How well do first-principles methods describe trigonal Mn2Sb2O7?

### Volume
| source | value | notes |
|---|---|---|
| r2SCAN+U | 11.93 Å³/atom | calculated |
| lab | 11.80 Å³/atom | diffraction |
| lab | 11.81 Å³/atom | diffraction |